First-principles data

DFT-LDA gives GeW₇ in I4/mmm, tetragonal (remark: doubtful: it includes the strain energy of another functional's geometry) an enthalpy of formation of 0.14 eV per atom. PBE0 predicts that Ba₃CaO₄ in Cmmm, orthorhombic has a computed direct band gap of 3.925 eV. r2SCAN meta-GGA gives Hf₃O₈V in Pm, monoclinic a magnetic moment per atom of 0.08 μB per atom. MACE-MPA-0 (machine-learned potential) gives AlMgNi₂ in P6₃/mmc, hexagonal an elastic-constant Debye temperature T_D of 447.4 K. DFT (PBEsol) predicts that BiBr₅Sr₄ in C2/m, monoclinic has an enthalpy of formation of -1.93 eV per atom. HSE06 hybrid DFT gives Co₈MoTaW₂ in P3m1, trigonal (remark: doubtful: the average over energy may be far from the value at the Fermi level itself, and can even change the other way) a DOS within ~0.4 eV of E_F of 0.686 states/eV per atom. r2SCAN meta-GGA predicts that C₆H₃I₃ in P2₁2₁2₁, orthorhombic (6 GPa) has a computed direct band gap of 2.775 eV. HSE06 hybrid DFT predicts that Ni₄SbSn in P4mm, tetragonal has an enthalpy of formation of -0.15 eV per atom. r2SCAN+D4 predicts that C₄H₆N₄O₃S₂ in P-1, triclinic has an electron band mass of 2.99 m₀. HSE06 hybrid DFT predicts that Al₃As₂In₃N₄ in P3m1, trigonal has a DOS within ~0.4 eV of E_F of 0.106 states/eV per atom. HSE06+D3 predicts that C2H4FNS in P-1 (at 1 GPa) (remark: doubtful: two programs disagree under rev-vdW-DF2) has a unit-cell edge length c of 7.320 Å, a smallest first-neighbour distance of hydrogen of 1.012 Å and a ΔV/V of -8.325 %. HSE06 hybrid DFT predicts that LaMoN₃ in Ama2, orthorhombic (same cell size and shape as YMoN₃) has a computed band gap E_g of 2.07 eV. DFT (PBEsol) predicts that TiHf3S6Se2 in R-3m has an enthalpy of formation of -1.46 eV per atom. PET-OMat-S (machine-learned potential) gives CoTi₆Zn in I4/mmm, tetragonal a C44 of 78.03 GPa, a Poisson's ratio (Voigt–Reuss–Hill average) of 0.319, a longitudinal acoustic velocity (polycrystalline average) of 5.760 km s⁻¹, a v_t (polycrystal) of 2.972 km s⁻¹ and an elastic-constant Debye temperature T_D of 395.2 K. r2SCAN meta-GGA predicts that magnesium zirconium trioxide in R-3, rhombohedral has an enthalpy of formation of -3.37 eV per atom. HSE06 hybrid DFT gives WP2 in C2/m a computed band gap E_g of 0.00 eV. In experiments on WP2 (Cmc21), the band gap is 0 eV (a metal, no gap). r2SCAN meta-GGA predicts that Al₃CoTa₂ in R-3m, rhombohedral has an atomic volume of 14.5 Å3/atom. DFT-LDA gives ZnAl2HfN4 in I-42m a computed direct band gap of 3.205 eV. DFT-LDA predicts that Re₂S₇TeTi₂ in Pm, monoclinic has an enthalpy of formation of -1.14 eV per atom. HSE06 hybrid DFT gives IrSiZr in Pnma, orthorhombic (remark: doubtful: it includes the strain energy of another functional's geometry) an energy per atom referenced to the P-62m structure of -30.35 meV atom⁻¹. DFT (PBEsol) gives BiS₃Sc₄ in I4/mmm, tetragonal (ε = +2% along [110], all other strain components zero) a computed band gap E_g of 0.00 eV. r2SCAN meta-GGA predicts that Al₂FeIr₂MnNb₂ in P-4m2, tetragonal has a computed band gap E_g of 0.00 eV. SevenNet-0 (machine-learned potential) predicts that Li2YbErF8 in I-4 has an enthalpy of formation of -3.39 eV per atom. PET-OMAD-S (machine-learned potential) predicts that Bi₄HfPt₄Zr₂ in I-42m, tetragonal has an enthalpy of formation of -0.64 eV per atom.